[DFT (LDA)] SnGe5 (Cm): computed band gap = 0.0 eV
[hybrid DFT (HSE06)] Rb3TaTe4 (No. 217): unit-cell parameter a = 8.919 angstrom, density = 4.437 g/cm³, average nearest-neighbor distance = 3.000 angstrom, shortest Te nearest-neighbour distance = 2.615 angstrom, maximum distance from Te to its first-shell neighbors = 2.615 angstrom
[DFT (LDA)] cesium hexafluoroscandate (No. 225): volume = 20 A^3/atom
[DFT (r2SCAN)] α-strontium metasilicate (No. 15), (010)-plane biaxial strain: -1%: me* = 0.47 m0
[SevenNet-0 (machine-learned potential)] Rh2O3(II)-type gallium(III) oxide: E_form = -1.8 eV per atom; vs observed: Ga2O3 (C2/m): formation enthalpy = -1089 kJ/mol (298.15 K)
[WC] Pd2Pt2Al (No. 139): N(E) within ~0.2 eV of EF = 0.974 states/eV per atom
[MACE-MPA-0 (machine-learned potential)] Li2C2N2TeSe (No. 156) (remark: without LO-TO splitting): highest phonon wavenumber at q = 0 (without LO–TO splitting) = 2174 cm⁻¹
[OFR2] SnGePb4 (No. 8), at 2 gigapascals: computed band gap = 0.0 eV
[DFT (PBEsol)] UAsSe (No. 129): polycrystalline transverse sound velocity = 2.264 km/s, θD^el = 272.3 K
[EAM (force field)] Fe2Pd7 (No. 162): volume = 14 A^3/atom
[DFT (PBEsol)] TaMo2 (No. 227): E_form = 0.1 eV per atom
[rMS-RPBEl] copper monotelluride (No. 136): N(E) within ~0.2 eV of EF = 0.811 states/eV per atom
[WC] BaSrCeFeO6 (F-43m): total magnetic moment per atom = 0.2 μ_B/atom
[PET-OMat-S+D3(BJ) (machine-learned potential)] calcium tungstate (No. 88): volume = 13 A^3/atom; vs observed: volume = 13.03 Å³/atom (diffraction)
[AM05] Li2PdAl (F-43m): N(E) within ~0.2 eV of EF = 0.365 states/eV per atom, mean Fermi velocity ⟨vF⟩ = 8.591 10⁵ m/s, Hill shear modulus = 33.41 GPa, Young's modulus E in the Hill approximation = 87.07 GPa, single-crystal elastic constant C11 = 95.19 GPa, single-crystal elastic constant C12 = 62.91 GPa
[PET-OMAD-S (machine-learned potential)] dipotassium disulfide (No. 189): E_form = -1.0 eV per atom; vs observed: formation enthalpy = -1.12 eV/atom (powder, 298.15 K, National Bureau of Standards selected value from evaluated thermochemical measurements)
[GW (G0W0 from r2SCAN)] lanthanum stannate pyrochlore, ε_[110] = -1.5%, uniaxial: computed lowest direct bandgap = 4.699 eV; vs observed: unstrained La2Sn2O7 (pyrochlore, Fd-3m): band gap = 4.5 eV
[DFT (r2SCAN)] Sn2CuIn2 (No. 12) (remark: doubtful): N(E) within ~0.2 eV of EF = 0.388 states/eV per atom
[SevenNet-0 (machine-learned potential)] MnAu3Cd (No. 11) (remark: without LO-TO splitting): highest phonon wavenumber at q = 0 (without LO–TO splitting) = 148 cm⁻¹
[optB88-vdW] Ba4Cu2Au (No. 1), P1-ordered (remark: doubtful: it includes the strain energy of another functional's geometry): E_form = -0.1 eV per atom
[Stillinger-Weber (force field)] Hg3Zn5S5Se3 (No. 156), (0001)-plane biaxial strain: -1%: volume = 22 A^3/atom
[DFT (PBEsol)] KLi3Ta4O12 (No. 204): bulk modulus B = 140 GPa
[DFT (r2SCAN)] Mg3S2Se (No. 160): E_form = -1.6 eV per atom
[DFT (r2SCAN)] In5BAlP7 (No. 160): E_form = -0.2 eV per atom
[MACE-MPA-0 (machine-learned potential)] V3In (No. 123): volume = 15 A^3/atom
[DFT (PBEsol)] silicon diselenide (No. 14), ε_[010] = -2%, uniaxial: computed lowest direct bandgap = 1.992 eV
[PBEsol+SOC] Rh4Fe (No. 166), at 12 gigapascals: N(E) within ~0.2 eV of EF = 1.242 states/eV per atom, largest single-site spin moment (m_max) = 2.382 μB, maximum on-site orbital magnetic moment (absolute value) = 0.069 μB
[PBEsol+DMFT] V2IrCo (No. 166) (remark: not the ground state): maximum dynamically screened moment of a d shell in the paramagnetic state = 1.041 μB, max. instantaneous d moment = 1.966 μB, effective mass enhancement = 2.337
[DFT (LDA)] chromium ditelluride (No. 12), up-up-down magnetic order (remark: doubtful): E − E(FM start) = 40.84 meV per Cr atom
[PET-OMAD-S (machine-learned potential)] CdPb3Zn4Se8 (No. 156): volume = 28 A^3/atom
[revPBE0] AuCl3 (P21/c): computed band gap = 3.1 eV
[HSEsol] V2Os (No. 164): computed band gap = 0.0 eV